DFT results

[r2SCAN] CsLi₂Sb (R3̄m, no. 166): atomic volume = 32.5 Å3/atom
[LDA] Y2Sc2Sn2N (I4/mmm): atomic volume = 20.9 Å3/atom
[r2SCAN+D3(BJ)-ATM] NbZr4TiN6 (P4mm): atomic volume = 11.4 Å3/atom
[HSE06] ScC2 (P6/mmm): atomic volume = 8.2 Å3/atom
[r2SCAN] BaCaPtAl (R3m, no. 160): atomic volume = 33.8 Å3/atom
[r2SCAN+rVV10] K2FeGeTe4 (I-42m), +1% uniaxial strain along [001]: atomic volume = 31.9 Å3/atom
[vdW-DF2] SrNiF₆ (R3̄m, no. 166): atomic volume = 12.9 Å3/atom; vs experiment: volume = 12.02 Å³/atom (diffraction)
[r2SCAN] Pt₂Cu₅Ni (I4/mmm, no. 139), +2% biaxial strain in the (100) plane: atomic volume = 12.7 Å3/atom
[PBEsol] ScAl₂Ga₂N₅ (R3m, no. 160): atomic volume = 11.6 Å3/atom
[HSE06] AgCd2InSe4 (I-42m): atomic volume = 28.6 Å3/atom
[optPBE-vdW] LaLuH4 (P4/mmm), 1 + 1 superlattice: atomic volume = 12.8 Å3/atom
[rVV10] AuSeBr (P1̄, no. 2): atomic volume = 28.4 Å3/atom; vs experiment: AuSeBr (Pnma): volume = 25.44 Å³/atom (diffraction)